DFT results

According to GW (G₀W₀@PBE), cubic GeTiO3 (Pm-3m) (remark: doubtful: the step to a band edge, which was taken from another method's bands, may not hold here) has a strong-absorption onset (α = 10 μm⁻¹) of 3.870 eV, a power reflection coefficient at 589 nm of 24.23 %, a refractive index at 589 nm of 2.939, a refractive index at 193 nm of 2.355 and a k at 193 nm of 2.433.
According to SG4, orthorhombic MoNb2C (Cmcm) (on the lattice of MoCr2C) has an electronic DOS in a window of about ±0.2 eV centered on the Fermi energy of 0.444 states/eV per atom.
According to r²SCAN, cubic AuAsF6 (Fm-3m) has a formation enthalpy of -1.78 eV atom⁻¹.
According to MACE-MPA-0 (machine-learned potential), rhombohedral Zr6GaN (R-3) has an elastic stiffness c44 of 31.58 GPa, a Poisson's ratio (Hill) of 0.372, a longitudinal acoustic velocity (polycrystalline average) of 4.735 km/s, an aggregate shear-wave velocity VS of 2.138 km/s and a θD from elastic constants of 266.4 K.
At the PBE0-1/3 level, stannite CZGSe (+0.75% biaxial strain in the (110) plane) shows a mean atomic volume of 22.2 Å³/atom. Experimentally, unstrained Cu2ZnGeSe4 (I-42m) has a volume of 21.73 Å³/atom (diffraction).
According to r²SCAN, hexagonal Ba3Ti2O3S4 (P6_3) has a mean atomic volume of 23.0 Å³/atom.
According to r²SCAN, MgTaRuAu (F-43m) (on the lattice of MgTaRuIr) has an electronic DOS in a window of about ±0.2 eV centered on the Fermi energy of 0.679 states/eV per atom, an avg. Fermi velocity vF of 4.075 10⁵ m/s, an elastic stiffness c11 of 232.7 GPa, an elastic stiffness c12 of 264.1 GPa and an elastic stiffness c44 of 95.32 GPa.
According to mBJ, ScSnIO6 (P312) has a strong-absorption onset (α = 10 μm⁻¹) of 2.325 eV, a power reflection coefficient at 589 nm of 22.56 %, a refractive index at 589 nm of 2.790, a k at 589 nm of 0.218, a refractive index at 193 nm of 2.470 and a k at 193 nm of 1.120.
According to vdW-DF2, Mg2Hg6S5Se3 (P3m1) has a mean atomic volume of 29.7 Å³/atom.
At the rev-vdW-DF2 level, monoclinic Mo2VSe6 (C2/m) shows an electronic DOS in a window of about ±0.2 eV centered on the Fermi energy of 0.413 states/eV per atom, a spin polarisation of the electronic states near the Fermi level of 40.63 % and a largest local magnetic moment (spin contribution) of 0.389 Bohr magnetons.
According to MACE-MPA-0+D3(BJ) (machine-learned potential), orthorhombic calcium titanium oxide (Pnma) has a mean atomic volume of 11.2 Å³/atom. In experiments on it, the volume is 11.18 Å³/atom (diffraction).
According to PBEsol, CaHfO3 (R-3) has an elastic stiffness c33 of 180.1 GPa, an elastic stiffness c44 of 58.34 GPa, a Poisson's ratio (Hill) of 0.305, a longitudinal acoustic velocity (polycrystalline average) of 5.813 km/s, an aggregate shear-wave velocity VS of 3.081 km/s and a θD from elastic constants of 433.0 K.
At the vdW-DF2 level, tetragonal Ce2PdIn8 (P4/mmm) shows a magnetization M of 0.15 μB per atom.
At the LDA level, orthorhombic arsenic(III) telluride (As2Te3) (Pnma) (remark: doubtful: the gap is so narrow that the bands may be inverted) shows a harmonic mean of the directional hole effective masses of 0.189 m_0. Measurements on As2Te3 (monoclinic, P21/c) find a hole mass of 0.5 m_e (density-of-states).
According to vdW-DF-cx, orthorhombic Mn2Pd3Au3 (Pmmm) (remark: doubtful: it includes the strain energy of another functional's geometry) has a formation enthalpy of -0.18 eV atom⁻¹.
At the HSE06 level, orthorhombic V3Co4Ge2Si2 (Immm) shows a mean atomic volume of 12.1 Å³/atom.
At the r²SCAN level, orthorhombic Zr3Nb3Ir2 (Pmm2) (+2.25% shear strain between [100] and [001]) shows a mean nearest-neighbour distance of 2.675 angstrom, a minimum first-shell coordination distance d_min of Nb of 2.595 angstrom and a longest Nb–neighbour distance in the first coordination sphere of 3.253 angstrom.
According to r2SCAN+rVV10, rhombohedral Mn2Cl2BrI (R3m) (+0.5% uniaxial strain along [0001]) has an electron band mass of 1.65 m_0.
At the PET-OMat-S (machine-learned potential) level, hexagonal Hf2RuAl3 (P6_3/mmc) (+1.2% uniaxial strain along [11-20]) shows a strain energy per atom of 1.449 meV/atom and an applied uniaxial stress (σ > 0 for tension) of 2.239 GPa.
At the PET-MAD-S 1.6 (machine-learned potential) level, Cd3MgSe4 (R3m) shows a B0 of 48 GPa.
According to PBEsol+DMFT, CsCdCoH6 (P312) (at 3 GPa) has a largest lasting magnetic moment of any d shell in the paramagnetic regime of 0.000 Bohr magnetons and a max. instantaneous d moment of 1.184 Bohr magnetons.
At the r²SCAN level, triclinic TaV3Pd4 (P-1) shows a mean atomic volume of 14.8 Å³/atom.
According to PBEsol, rhombohedral CuAg3Al3 (R3m) has an electronic DOS in a window of about ±0.2 eV centered on the Fermi energy of 0.314 states/eV per atom.
According to rVV10, tetragonal Hg2GeS4 (I-42m) (remark: doubtful: it includes the strain energy of another functional's geometry) has a formation enthalpy of -0.27 eV atom⁻¹.